Calculations on Cd6S2Se3Te (space group No. 157) (+2.4% uniaxial deformation along [0001]) with Stillinger-Weber (force field) yield a strain energy of 4.353 meV/atom and a stress along the uniaxial loading direction (positive for tension) of 2.108 GPa. With PBEsol, we obtain for HfMoSi4 (space group F222) a DOS within ~0.2 eV of EF of 0.313 states/eV per atom. With optB86b-vdW, we obtain for ScB5P6 (space group No. 38) (remark: doubtful: it includes the strain energy of another functional's geometry) an E_f of 0.16 eV/atom. Calculations on LaOH (space group No. 70) (under an applied pressure of 9 GPa) with HSE06 yield a theoretical direct gap Eg,dir of 3.170 eV. With MACE-MPA-0 (machine-learned potential), we obtain for CdZn3S4 (cadmium zinc sulfide) (space group No. 215) an E_f of -0.76 eV/atom. With HSE06@PBE, we obtain for Li2TaNbO6 (lithium tantalum niobium oxide) (space group No. 146) (+1.2% uniaxial deformation along [0001]) a theoretical energy gap of 5.45 eV. With GLLB-SC, we obtain for Ga5AlP6 (gallium aluminum phosphide) (space group No. 21) (remark: doubtful) a me* of 0.32 m₀. With r2SCAN+D3(BJ), we obtain for BaSr2Ge3O9 (space group No. 123) (under biaxial strain of +4.5% in the (110) plane) a DOS within ~0.4 eV of EF of 0.179 states/eV per atom. With PBE+D3(BJ), we obtain for Pb2ZrGeO6 (space group Pmm2) (remark: doubtful) a theoretical direct gap Eg,dir of 2.112 eV. Calculations on MgZnSe2 (magnesium zinc selenide) (space group No. 160) with PET-OMAD-S (machine-learned potential) (remark: without LO-TO splitting) yield a highest-frequency Γ mode without LO–TO splitting of 289 cm⁻¹. Calculations on a nanosheet of InS (indium sulfide) with HSE06@PBE yield an ionization potential (IP) of 6.86 eV. Calculations on Mg2CdZnS4 (space group P4mm) (at 3 GPa) with PBEsol yield a lattice parameter along the a axis of 3.646 Å, a unit cell dimension c of 10.31 Å, a density of 4.298 g/cc, a mean nearest-neighbour distance of 2.527 Å, a minimum first-shell distance around Zn of 2.481 Å and a longest Zn bond length in the first coordination shell of 2.578 Å. Calculations on the Ta-Al compound Ta3Al5 (space group No. 47) (under biaxial strain of -1% in the (001) plane) with PET-OMat-S (machine-learned potential) yield a strain energy of 2.085 meV/atom and an average in-plane stress (σxx + σyy)/2 (tensile > 0) of -2.079 GPa. Calculations on VWO5 (vanadium tungsten oxide) (space group No. 51) with PET-OMat-S (machine-learned potential) yield a K0 of 216 GPa. Calculations on HfRuSi (hafnium ruthenium silicide) (space group No. 216) (in the HfCoSi lattice) with r2SCAN yield a DOS within ~0.2 eV of EF of 1.094 states/eV per atom and a mean magnitude of the group velocity on the Fermi surface of 3.515 10⁵ m/s. With r2SCAN, we obtain for Ti5Nb2N7 (titanium niobium nitride) (space group No. 12) (remark: doubtful: it includes the strain energy of another functional's geometry) an E_f of -1.72 eV/atom. With PBE0, we obtain for ZnVAsO6 (space group Cm) a theoretical direct gap Eg,dir of 4.542 eV. With RPBE, we obtain for HfZrO4 (hafnium zirconium oxide) (space group No. 115) (under biaxial strain of -2% in the (001) plane) a strain energy of 16.00 meV/atom and an average in-plane stress (σxx + σyy)/2 (tensile > 0) of -10.98 GPa. Calculations on CsCl (space group Pm-3m) (-3% biaxial strain in the (110) plane) with PET-OMAD-S (machine-learned potential) yield an atomic volume of 32.2 A^3/atom. When unstrained CsCl (Pm-3m) is measured, the volume is 34.84 Å³/atom (diffraction). With MACE-MPA-0 (machine-learned potential), we obtain for In2Ga2PSb3 (space group No. 160) an E_f of -0.15 eV/atom. Calculations on alumotantite (AlTaO4) (under biaxial strain of +0.8% in the (010) plane) with PBEsol yield a lattice parameter along the a axis of 4.508 Å, a cell length b of 11.22 Å, a unit cell dimension c of 4.801 Å, a density of 7.438 g/cc, a mean nearest-neighbour distance of 1.898 Å and a minimum first-shell distance around Al of 1.891 Å. When AlTaO4 (Pbcn) is measured, a = 4.473, b = 11.308, c = 4.775 Å (diffraction, on the paper's own axes). When unstrained AlTaO4 (alumotantite, Pbcn) is measured, the density is 7.47 g/cm³. Calculations on MgZn5O6 (magnesium zinc oxide) (space group No. 156) (under biaxial strain of +2% in the (0001) plane) with PBE yield a lattice parameter along the a axis of 3.357 Å, a unit cell dimension c of 15.51 Å, a density of 4.906 g/cc, a mean nearest-neighbour distance of 2.017 Å, a minimum first-shell distance around O of 2.006 Å and a longest O bond length in the first coordination shell of 2.027 Å. With PET-OMAD-S (machine-learned potential), we obtain for the Al-Cu compound AlCu (space group No. 166) (+1% uniaxial deformation along [0001]) a strain energy of 1.268 meV/atom and a stress along the uniaxial loading direction (positive for tension) of 2.941 GPa. With LDA, we obtain for WAs (tungsten arsenide) (space group No. 186) a DOS within ~0.2 eV of EF of 0.969 states/eV per atom and a mean magnitude of the group velocity on the Fermi surface of 3.442 10⁵ m/s.